Computed values

We ran HSE06@PBE on monoclinic Ga₃InP₂As₂(010) (space group Cm) (film 4.0 angstroms in thickness) and found that its ionization potential (IP) is 5.74 eV.
When a neutral W antisite on the Mo site (next to 4 Nb and 4 W) in rhombohedral Mo₂W₃Nb₂ (space group R3m) (28-atom supercell, referenced to the pure elements) is calculated with MACE-MPA-0 (machine-learned potential), the E_form is 0.08 eV.
When monoclinic VMgF₅ (space group C2/c) is calculated with DFT-LDA (remark: doubtful: it includes the strain energy of another functional's geometry), the heat of formation is -3.33 eV/atom.
We ran HSE06 hybrid DFT on a sheet of Pt3Se2S4 and found that its computed energy band gap is 2.33 eV.
We ran DFT-LDA on monoclinic Al₅Mo (space group C2/c) and found that its electronic DOS in a window of about ±0.4 eV centered on the Fermi energy is 0.248 states/eV per atom.
When a 2D form of monoclinic ZrHf₃S₄Se₄ (space group Pm) (layer count 1) is calculated with HSE06 hybrid DFT, the computed min. direct gap is 1.465 eV.
We ran DFT (PBEsol) on a neutral O interstitial in cubic Eu₃Sb₅O₁₂ (space group I4̄3m) (40-atom supercell, referenced to the pure elements) and found that its E_form is -0.70 eV.
When a Hf atom occupying a Ti lattice site (15-fold site) in orthorhombic NiCo₂Ti₃Si₃ (space group Amm2) (1 of 12 replaced) is calculated with DFT (PBE), the length of lattice vector a is 3.713 Å, the b lattice parameter is 10.51 Å, the lattice parameter c is 6.083 Å, the doped-site bond distance d_avg, averaged over the 15 nearest neighbours is 2.866 Å and the volumetric strain based on volume per atom is 1.017 %.
When P substituting for C (site 3 of 6) in TaSiC2 (space group P3m1) (1 in 18) is calculated with DFT (PBE) (remark: doubtful: it includes the strain energy of another functional's geometry), the substitution energy is 0.68 eV.
We ran DFT (PBE) on monoclinic ordered NaCl₀.₆I₀.₄(100) (space group C2/m) (film 6.1 angstroms in thickness) and found that its electron affinity is 2.58 eV.
When the (110) surface of TiNiSi (space group F-43m) (3.9 Å film) is calculated with DFT (PBEsol) (remark: doubtful: it includes the strain energy of another functional's geometry), the surface energy per unit area is 2.43 J/m².
We ran HSE06@PBE on a N atom occupying an O lattice site (site 2 of 3) in thortveitite-type indium disilicate (x_N = 7.14%) and found that its computed energy gap between occupied and unoccupied states is 2.318 eV, its total spin moment per cell is 1 μB and its largest single-site spin moment (m_max) is 0.263 μB.
When orthorhombic Sc₂YN₃ (space group Immm) is calculated with DFT-LDA, the computed energy band gap is 0.00 eV.
We ran DFT (PBEsol) on orthorhombic titanium monosilicide(010) (space group Cmmm) (film 12.6 angstroms in thickness) and found that its electronic DOS in a window of about ±0.2 eV centered on the Fermi energy is 0.682 states/eV per atom.
We ran PBE+D3(BJ) on the (0001) surface of alpha-quartz SiO2 (space group P3221) (7.3 Å film) and found that its electron affinity is 4.82 eV. Experimentally, SiO2 (amorphous) has an electron affinity of 0.9 eV (298 K).
When the (11-20) surface of PbSnSSe (space group R3m) (4.2 Å film) is calculated with DFT (PBEsol), the ionization potential (IP) is 4.73 eV.
We ran DFT (PBEsol) on orthorhombic Sn₂SiGeO₈ (space group Imm2) and found that its mean electronic dielectric constant ε∞ is 4.301 and its polarization-averaged long-wavelength refractive index is 2.074.
When hexagonal AuPtBa₂As₂(112̄0) (space group P6̄m2) (film 6.6 angstroms in thickness) is calculated with vdW-DF-cx (remark: doubtful: it includes the strain energy of another functional's geometry), the surface energy per unit area is 1.00 J/m².
We ran DFT (PBE) on trigonal CoMnS₂(101̄0) (space group P3̄m1) (film 11.3 angstroms in thickness) (remark: doubtful) and found that its workfunction is 4.90 eV.
When a neutral Pd vacancy in Pt3PdSi4 (space group Pm) (32-atom cell, from the pure elements) is calculated with PET-OMat-S (machine-learned potential), the E_form is 1.73 eV.
When hexagonal FeNi(112̄0) (space group P6̄m2) (film 6.2 angstroms in thickness) is calculated with DFT (PBE), the electronic DOS in a window of about ±0.2 eV centered on the Fermi energy is 1.025 states/eV per atom, the spin polarization ratio near the Fermi energy is -68.15 % and the largest single-site spin moment (m_max) is 3.109 μB.
When rock-salt tin telluride(001) (film 19.2 angstroms in thickness) is calculated with DFT (PBE), the computed min. direct gap is 0.397 eV. Measurements on bulk SnTe (NaCl type, Fm-3m) find a band gap of 0.18 eV (300 K).
When cubic mercury telluride(110) (space group F4̄3m) (film 11.8 angstroms in thickness) is calculated with DFT (PBE), the electron affinity is 4.58 eV. In the lab, HgTe (F-43m) shows an electron affinity of 5.5 eV.
We ran DFT (PBEsol) on trigonal Ru₃AlZr₂ (space group P3̄m1) and found that its heat of formation is -0.68 eV/atom.
We ran WC on Sr2Pt3O8 (space group R-3m) and found that its electron effective mass is 2.06 m₀.
When MgSiO3 (space group C2/m) is calculated with SevenNet-l3i5 (machine-learned potential) (remark: without LO-TO splitting), the maximum zone-center phonon frequency (no LO-TO splitting) is 1009 1/cm. As measured, MgSiO3 (R-3) has a highest zone-centre phonon of 802 cm⁻¹ (powder, 293 K, Raman spectroscopy).
We ran HSE06@PBE on monoclinic SnMgO₂(010) (space group P2₁/m) (film 5.3 angstroms in thickness) and found that its computed energy band gap is 2.35 eV.
We ran DFT (PBEsol) on orthorhombic ZnSr₂N₂ (space group Fmmm) (remark: doubtful: it relaxed to a cell whose proportions differ from the given one's by over 8%) and found that its mean electronic dielectric constant ε∞ is 6.458 and its polarization-averaged long-wavelength refractive index is 2.541.
We ran RPBE on hexagonal CoRh(112̄0) (space group P6̄m2) (film 8.0 angstroms in thickness) (remark: doubtful: it includes the strain energy of another functional's geometry) and found that its surface energy per unit area is 2.06 J/m².
We ran DFT (PBEsol) on the (010) surface of TaNb3Ru4 (space group Cmmm) (5.9 Å film) and found that its average nearest-neighbour interatomic distance is 2.593 Å, its geometric slab thickness excluding atomic radii is 5.103 Å and its minimum distance between any two atoms is 2.552 Å.
When tetragonal lanthanum copper oxysulfide(100) (space group P4/nmm) (film 7.9 angstroms in thickness) is calculated with DFT-LDA, the ionization potential (IP) is 4.17 eV.
We ran DFT (PBE) on tetragonal BiCuOTe(100) (space group P4/nmm) (film 4.1 angstroms in thickness) and found that its workfunction is 3.82 eV.